Simulation summary

GGA-PBEsol run on Mo3Ir (space group Pm-3n, #223), +2.4% biaxial strain in the (001) plane, other dimensions held finished: calculated band-gap energy = 0.00 eV; vs measured: unstrained Mo3Ir (Pm-3n): band gap = 0 eV (a metal, no gap)
GGA-PBEsol run on Lu2InGaO6 (space group R3, #146) finished: calculated band-gap energy = 2.54 eV
DFT-LDA run on γ-Ge3N4 finished: calculated band-gap energy = 2.06 eV
HSEsol run on In3GaP4 (space group P-43m, #215), on the lattice of In3GaAs4 finished: calculated band-gap energy = 0.57 eV; vs measured: In0.75Ga0.25P (P63mc): band gap = 1.6 eV (nanostructure, 10 K, photoluminescence assigned to band-to-band emission)